DFT results

[PBEsol] rhombohedral perovskite LAO: wavenumber of the lowest-lying optical phonon at the Brillouin zone centre (negative if imaginary) = 25.56 cm⁻¹, mean clamped-ion dielectric constant = 4.756, static refractive index n(0) averaged over directions = 2.181, extraordinary minus ordinary refractive index = -0.019; vs observed: electronic permittivity 4.51 (perovskite, single crystal, FTIR reflectivity with factorized TO-LO fit), refractive index 2 (single crystal, at 611 nm)
[SevenNet-l3i5 (machine-learned potential)] Co2AgAl2 in I4/mmm (remark: doubtful: it relaxed to a cell whose proportions differ from the given one's by over 8%): wavenumber of the lowest-lying optical phonon at the Brillouin zone centre (negative if imaginary) = 72.59 cm⁻¹
[SevenNet-0 (machine-learned potential)] SnZnNa in P6_3/mmc (remark: doubtful: it relaxed to a cell whose proportions differ from the given one's by over 8%): wavenumber of the lowest-lying optical phonon at the Brillouin zone centre (negative if imaginary) = -58.48 cm⁻¹
[SevenNet-l3i5+D3(BJ) (machine-learned potential)] ordered ZnSn0.5Ge0.5O3 in R3: wavenumber of the lowest-lying optical phonon at the Brillouin zone centre (negative if imaginary) = 112.8 cm⁻¹
[PBE] tetragonal hafnia, biaxial ε∥ = +1.5%, (001) plane (remark: doubtful): wavenumber of the lowest-lying optical phonon at the Brillouin zone centre (negative if imaginary) = -61.67 cm⁻¹
[PBEsol] ordered In0.5Ga0.5S, 2D slab, lattice fixed to that of InGaSe2: wavenumber of the lowest-lying optical phonon at the Brillouin zone centre (negative if imaginary) = 53.59 cm⁻¹
[PET-OMAD-S (machine-learned potential)] ordered In0.5Al0.5BN2 in R3m: wavenumber of the lowest-lying optical phonon at the Brillouin zone centre (negative if imaginary) = 95.82 cm⁻¹
[PET-OMat-S+D3(BJ) (machine-learned potential)] ordered Hf0.5Ti0.5S2 in P-3m1, biaxial ε∥ = -2%, (0001) plane: wavenumber of the lowest-lying optical phonon at the Brillouin zone centre (negative if imaginary) = 36.66 cm⁻¹
[PBEsol] yttrium trifluoride in P-3m1, 12 GPa: wavenumber of the lowest-lying optical phonon at the Brillouin zone centre (negative if imaginary) = 132.0 cm⁻¹, mean clamped-ion dielectric constant = 2.505, static refractive index n(0) averaged over directions = 1.583, extraordinary minus ordinary refractive index = 0.016; vs observed: YF3 (Pnma) at ambient pressure: electronic permittivity 2.453 (along c, 295 K, polarized infrared reflectance), refractive index 1.46 (at 2500 nm)
[AM05] ordered Mg0.5Cd0.25Zn0.25O in P4/mmm: wavenumber of the lowest-lying optical phonon at the Brillouin zone centre (negative if imaginary) = 106.9 cm⁻¹
[SevenNet-l3i5 (machine-learned potential)] HgSn4S5 in I4/mmm: wavenumber of the lowest-lying optical phonon at the Brillouin zone centre (negative if imaginary) = -87.01 cm⁻¹
[PBE] ordered Ta0.25Nb0.75Sb in Pmm2: wavenumber of the lowest-lying optical phonon at the Brillouin zone centre (negative if imaginary) = 50.29 cm⁻¹
[r2SCAN] hexagonal lanthana: wavenumber of the lowest-lying optical phonon at the Brillouin zone centre (negative if imaginary) = 102.2 cm⁻¹, mean clamped-ion dielectric constant = 4.450, static refractive index n(0) averaged over directions = 2.110, extraordinary minus ordinary refractive index = -0.028; vs observed: electronic permittivity 4 (from refractive index squared), refractive index 2.03 (at 589 nm, only one index listed)
[optB88-vdW] 3R-MoSSe in R3m, -2% biaxial strain in the (0001) plane: wavenumber of the lowest-lying optical phonon at the Brillouin zone centre (negative if imaginary) = 200.2 cm⁻¹
[PBE] ScAlN2 in P4/mmm, -1.5% biaxial strain in the (100) plane: wavenumber of the lowest-lying optical phonon at the Brillouin zone centre (negative if imaginary) = 181.7 cm⁻¹
[PBEsol] AlGaIn4N6 in P3m1: wavenumber of the lowest-lying optical phonon at the Brillouin zone centre (negative if imaginary) = 50.63 cm⁻¹
[PBEsol] digallium pentatelluride in I4/m: wavenumber of the lowest-lying optical phonon at the Brillouin zone centre (negative if imaginary) = 59.27 cm⁻¹
[SevenNet-l3i5 (machine-learned potential)] SrCdZnAs2 in P3m1, +3% biaxial strain in the (0001) plane, other dimensions held: wavenumber of the lowest-lying optical phonon at the Brillouin zone centre (negative if imaginary) = 56.30 cm⁻¹
[SevenNet-l3i5 (machine-learned potential)] ordered In0.625Sc0.375N in P222: wavenumber of the lowest-lying optical phonon at the Brillouin zone centre (negative if imaginary) = 90.17 cm⁻¹
[PBEsol] ordered Sn0.5Si0.5O2 in I-4m2: wavenumber of the lowest-lying optical phonon at the Brillouin zone centre (negative if imaginary) = 148.9 cm⁻¹, mean clamped-ion dielectric constant = 3.720, static refractive index n(0) averaged over directions = 1.929, extraordinary minus ordinary refractive index = 0.025
[PBE] BaAg2ZrTe4 in Cmm2, at 4 GPa: wavenumber of the lowest-lying optical phonon at the Brillouin zone centre (negative if imaginary) = 34.65 cm⁻¹
[WC] rock-salt zirconium mononitride, biaxial ε∥ = +2.4%, (001) plane: wavenumber of the lowest-lying optical phonon at the Brillouin zone centre (negative if imaginary) = 422.0 cm⁻¹
[r2SCAN] fluorite-type lutetium dihydride, biaxial ε∥ = +0.5%, (111) plane: wavenumber of the lowest-lying optical phonon at the Brillouin zone centre (negative if imaginary) = 996.1 cm⁻¹
[PET-OMat-S (machine-learned potential)] NiTiSb in F-43m, on the lattice of NiMnSb: wavenumber of the lowest-lying optical phonon at the Brillouin zone centre (negative if imaginary) = 210.4 cm⁻¹
[MACE-MPA-0 (machine-learned potential)] Ni3Co4Fe7 in P4mm: wavenumber of the lowest-lying optical phonon at the Brillouin zone centre (negative if imaginary) = 64.48 cm⁻¹
[PBE] fluorite-type lead(II) fluoride: wavenumber of the lowest-lying optical phonon at the Brillouin zone centre (negative if imaginary) = 98.52 cm⁻¹, mean clamped-ion dielectric constant = 3.287, static refractive index n(0) averaged over directions = 1.813, extraordinary minus ordinary refractive index = 0.000; vs observed: electronic permittivity 2.9 (fluorite, approximate value), refractive index 1.731 (β, high-frequency electronic limit, n infinity)
[PET-OMAD-S (machine-learned potential)] ScCuCs2Cl6 in P-3m1: wavenumber of the lowest-lying optical phonon at the Brillouin zone centre (negative if imaginary) = -32.73 cm⁻¹
[SevenNet-0 (machine-learned potential)] ordered InSe0.5S0.5, 2D slab, biaxial in-plane strain ε = +2%: wavenumber of the lowest-lying optical phonon at the Brillouin zone centre (negative if imaginary) = -28.64 cm⁻¹
[PET-MAD-S 1.6+D3(BJ) (machine-learned potential)] B6Sb in R-3m: wavenumber of the lowest-lying optical phonon at the Brillouin zone centre (negative if imaginary) = 179.3 cm⁻¹
[SevenNet-0 (machine-learned potential)] Au3InO2 in R-3m (remark: doubtful: it relaxed to a cell whose proportions differ from the given one's by over 8%): wavenumber of the lowest-lying optical phonon at the Brillouin zone centre (negative if imaginary) = -40.84 cm⁻¹
[MACE-MPA-0 (machine-learned potential)] Ca4CsAsO3 in P-6m2: wavenumber of the lowest-lying optical phonon at the Brillouin zone centre (negative if imaginary) = -30.18 cm⁻¹
[SevenNet-0 (machine-learned potential)] Sc3AlO6 in R3: wavenumber of the lowest-lying optical phonon at the Brillouin zone centre (negative if imaginary) = 203.9 cm⁻¹